{"compound": "NbTaC₂", "space_group": "P4/mmm", "method": "r2SCAN meta-GGA", "density of states within about 0.2 eV of the Fermi level [states/eV per atom]": 0.315, "mean Fermi velocity [10⁵ m/s]": 9.203}
{"compound": "orthorhombic ZnGeN2", "space_group": "Pna21", "system": "(100) surface, 8.1 Å film", "method": "DFT-LDA", "ionization potential [eV]": 5.76}
{"compound": "tetragonal SrSnO3", "space_group": "I4/mcm", "measured": "SrSnO3 (Pnma): volume 13.07 Å³/atom (diffraction)", "method": "DFT (PBEsol)", "volume [Å³ per atom]": 13.3}
{"compound": "Mo₃WSSe₇", "space_group": "Cm", "system": "sheet, 2L", "method": "optB86b-vdW", "remark": "doubtful", "electron affinity [eV]": 4.22}
{"compound": "Ti₂SrB₂O₇", "space_group": "R32", "method": "DFT (PBEsol)", "formation energy [eV per atom]": -2.69}
{"compound": "AlGa3SbAs3", "space_group": "R3m", "method": "DFT (PBEsol)", "volume [Å³ per atom]": 24.2}
{"compound": "Mo₂SSe₃", "space_group": "P3m1", "system": "substitutional Cl on the S site, site fraction 1/4", "method": "PBE+D3(BJ)", "computed widest gap near the Fermi level [eV]": 0.533, "computed gap between filled and empty levels [eV]": 0.000}
{"compound": "InGaSSe", "space_group": "Cm", "system": "sheet, 1 layer", "method": "r2SCAN+D3(BJ)", "ionization potential [eV]": 6.23}
{"compound": "AlIn3B2P2As4", "space_group": "C2", "method": "DFT (PBE)", "volume [Å³ per atom]": 21.7}
{"compound": "wurtzite CdTe", "space_group": "P63mc", "system": "(11-20) surface, 9.4 Å film", "measured": "CdTe (P63mc): band gap 1.47 eV (film, UV-Vis absorption)", "method": "HSE06@PBE", "computed band gap [eV]": 2.21}
{"compound": "Ta₃Sb", "space_group": "Pm3̄n", "method": "MACE-MPA-0 (machine-learned potential)", "formation energy [eV per atom]": -0.09}
{"compound": "3R-InSe", "system": "sheet, 3L", "measured": "bulk InSe (rhombohedral, R3m): smallest direct gap 1.35 eV", "method": "DFT (PBE)", "computed smallest direct gap [eV]": 0.824}